Simulation summary

In3GaSe3S (P3m1), +1.5% biaxial strain in the (0001) plane by HSE06@PBE → theoretical smallest direct gap 0.797 eV
Mn2PBr (P3m1) by rVV10 → volume 22 Å³/atom
ordered In0.625Ga0.375Te (P3m1) by r2SCAN+D3(BJ) → energy of formation -0.4 eV/atom
cubic PbTiO3 (Pm-3m) by DFT-PBEsol → volume 12 Å³/atom; vs experimental value: PbTiO3 (P4mm): volume = 12.68 Å³/atom (298 K, diffraction)